{"compound": "Mg3Rh3In", "space_group": "R-3m", "system": "Cu incorporated on the Rh sublattice (CuRh), 1 of 12 replaced", "method": "r²SCAN", "length of lattice vector a [Å]": 8.805, "unit-cell parameter c [Å]": 5.359, "mean distance between the dopant and its 8 nearest neighbours [Å]": 2.736, "ΔV_atom/V_atom [%]": 0.063}
{"compound": "orthorhombic Cu2GeSe3", "system": "Al incorporated on the Ge sublattice (AlGe), 1 of 5 replaced", "method": "r²SCAN", "length of lattice vector a [Å]": 3.919, "lattice constant b [Å]": 11.75, "unit-cell parameter c [Å]": 5.595, "mean distance between the dopant and its 4 nearest neighbours [Å]": 2.417, "ΔV_atom/V_atom [%]": -0.499}
{"compound": "TiPd12Sn3", "space_group": "P4/mmm", "system": "Sb substituting for Sn (site 2 of 2), 1 in 6", "method": "r²SCAN", "length of lattice vector a [Å]": 3.977, "unit-cell parameter c [Å]": 15.90, "mean distance between the dopant and its 12 nearest neighbours [Å]": 2.835, "ΔV_atom/V_atom [%]": 0.137}
{"compound": "CaAg6Ga4", "space_group": "P-6m2", "system": "Zn incorporated on the Ga sublattice (ZnGa) (10-fold site), dopant: Zn, 12.5%", "method": "r²SCAN", "length of lattice vector a [Å]": 7.365, "unit-cell parameter c [Å]": 4.352, "mean distance between the dopant and its 10 nearest neighbours [Å]": 2.862, "ΔV_atom/V_atom [%]": -0.370}
{"compound": "TiTa2Ru6Al3", "space_group": "P-3m1", "system": "W incorporated on the Ta sublattice (WTa), dopant: W, 25%", "method": "r²SCAN", "length of lattice vector a [Å]": 4.320, "unit-cell parameter c [Å]": 10.57, "mean distance between the dopant and its 8 nearest neighbours [Å]": 2.620, "ΔV_atom/V_atom [%]": -0.470}
{"compound": "NaBeSb", "space_group": "P6_3/mmc", "method": "r²SCAN", "length of lattice vector a [Å]": 4.160, "unit-cell parameter c [Å]": 9.269, "expt.": "a = 4.144, c = 9.32 Å (diffraction)"}
{"compound": "Cr5Mn", "space_group": "Cmmm", "method": "r²SCAN", "length of lattice vector a [Å]": 3.970, "lattice constant b [Å]": 11.93, "unit-cell parameter c [Å]": 2.810, "ρ [g/cm3]": 7.860, "average nearest-neighbor distance ⟨d_NN⟩ [Å]": 2.428, "mean interatomic distance between chromium and its 8 nearest neighbouring atoms [Å]": 2.433}
{"compound": "Ca4Au2Ge", "space_group": "R-3m", "system": "Na incorporated on the Ca sublattice (NaCa) (5-fold site), dopant: Na, 6.25%", "method": "r²SCAN", "length of lattice vector a [Å]": 5.054, "unit-cell parameter c [Å]": 25.09, "mean distance between the dopant and its 5 nearest neighbours [Å]": 3.148, "ΔV_atom/V_atom [%]": -0.734}
{"compound": "Y6GaBi2", "space_group": "P31m", "system": "Lu substituting for Y (11-fold site), 1 in 18", "method": "r²SCAN", "length of lattice vector a [Å]": 8.338, "unit-cell parameter c [Å]": 4.300, "mean distance between the dopant and its 11 nearest neighbours [Å]": 3.480, "ΔV_atom/V_atom [%]": -0.448}
{"compound": "LaNi8P2", "space_group": "C2/m", "method": "r²SCAN", "length of lattice vector a [Å]": 10.92, "lattice constant b [Å]": 3.692, "unit-cell parameter c [Å]": 8.708}
{"compound": "Mg2Cd5Te7", "space_group": "R3m", "system": "Sb incorporated on the Te sublattice (SbTe) (site 6 of 7), 1 of 21 replaced", "method": "r²SCAN", "length of lattice vector a [Å]": 4.612, "unit-cell parameter c [Å]": 79.31, "mean distance between the dopant and its 4 nearest neighbours [Å]": 2.776, "ΔV_atom/V_atom [%]": -0.140}
{"compound": "YRuRh2C", "space_group": "Cmmm", "system": "Ir incorporated on the Rh sublattice (IrRh), 1 of 12 replaced", "method": "r²SCAN", "length of lattice vector a [Å]": 5.881, "lattice constant b [Å]": 5.890, "unit-cell parameter c [Å]": 4.116, "mean distance between the dopant and its 2 nearest neighbours [Å]": 2.092, "ΔV_atom/V_atom [%]": 0.103}
{"compound": "TiS2", "space_group": "I4_1/amd", "system": "Pd incorporated on the Ti sublattice (PdTi), 1 of 8 replaced", "method": "r²SCAN", "length of lattice vector a [Å]": 6.947, "unit-cell parameter c [Å]": 9.779, "mean distance between the dopant and its 6 nearest neighbours [Å]": 2.411, "ΔV_atom/V_atom [%]": 0.090}
{"compound": "BaPdSi3", "space_group": "I4mm", "method": "r²SCAN", "length of lattice vector a [Å]": 4.408, "unit-cell parameter c [Å]": 10.27, "ρ [g/cm3]": 5.462, "average nearest-neighbor distance ⟨d_NN⟩ [Å]": 2.661, "shortest nearest-neighbor distance [Å]": 2.465, "expt.": "a = 4.396 Å (X-ray powder diffraction)"}
{"compound": "ordered Zr0.5Ti0.5Te2", "space_group": "P2/m", "system": "Sc incorporated on the Zr sublattice (ScZr), 1 of 4 replaced", "method": "r2SCAN+rVV10", "length of lattice vector a [Å]": 6.611, "lattice constant b [Å]": 3.902, "unit-cell parameter c [Å]": 6.760, "mean distance between the dopant and its 6 nearest neighbours [Å]": 2.884, "ΔV_atom/V_atom [%]": -0.062}
{"compound": "HfTiPd4Al2", "space_group": "P-6m2", "method": "r²SCAN", "length of lattice vector a [Å]": 4.237, "unit-cell parameter c [Å]": 8.389}
{"compound": "HfOsP", "space_group": "P31m", "method": "r²SCAN", "length of lattice vector a [Å]": 6.377, "unit-cell parameter c [Å]": 3.833}
{"compound": "SnI2O6F2", "system": "isolated sheet", "method": "HSE", "length of lattice vector a [Å]": 5.515, "lattice constant b [Å]": 6.187, "thickness between the outermost atoms [Å]": 2.565}
{"compound": "Mg5Pd2Cu", "space_group": "Pbam", "system": "Ca incorporated on the Mg sublattice (CaMg) (13-fold site), 1 of 20 replaced", "method": "r²SCAN", "length of lattice vector a [Å]": 5.675, "lattice constant b [Å]": 10.94, "unit-cell parameter c [Å]": 4.473, "mean distance between the dopant and its 13 nearest neighbours [Å]": 3.068, "ΔV_atom/V_atom [%]": 2.788}
{"compound": "Sr3GeO", "space_group": "Pnma", "method": "GGA-PBEsol", "length of lattice vector a [Å]": 7.087, "lattice constant b [Å]": 10.02, "unit-cell parameter c [Å]": 7.066, "ρ [g/cm3]": 4.654, "average nearest-neighbor distance ⟨d_NN⟩ [Å]": 2.662, "shortest nearest-neighbor distance [Å]": 2.537, "expt.": "a = 7.133, b = 10.097, c = 7.145 Å (diffraction, on the paper's own axes)"}
{"compound": "PtPd4Bi", "space_group": "C2/m", "system": "Sn substituting for Bi, 1 in 6", "method": "r²SCAN", "length of lattice vector a [Å]": 4.937, "lattice constant b [Å]": 8.564, "unit-cell parameter c [Å]": 4.891, "mean distance between the dopant and its 12 nearest neighbours [Å]": 2.814, "ΔV_atom/V_atom [%]": -0.794}
{"compound": "Co2AgCu", "space_group": "P3m1", "system": "Mg substituting for Cu (next to 3 Ag and 9 Cu), 11.1% Mg", "method": "GGA-PBEsol", "length of lattice vector a [Å]": 2.606, "unit-cell parameter c [Å]": 25.45, "mean distance between the dopant and its 12 nearest neighbours [Å]": 2.650, "ΔV_atom/V_atom [%]": 1.187}
{"compound": "Cu3NbS3Se", "space_group": "R3m", "system": "Mg incorporated on the Cu sublattice (MgCu), 1 of 12 replaced", "method": "r²SCAN", "length of lattice vector a [Å]": 7.989, "unit-cell parameter c [Å]": 9.484, "mean distance between the dopant and its 6 nearest neighbours [Å]": 2.661, "ΔV_atom/V_atom [%]": 2.442}
{"compound": "Sr7Bi3O2", "space_group": "I4/mmm", "system": "Ba incorporated on the Sr sublattice (BaSr) (site 3 of 3), 1 of 14 replaced", "method": "r²SCAN", "length of lattice vector a [Å]": 5.055, "unit-cell parameter c [Å]": 28.95, "mean distance between the dopant and its 2 nearest neighbours [Å]": 2.647, "ΔV_atom/V_atom [%]": 2.094}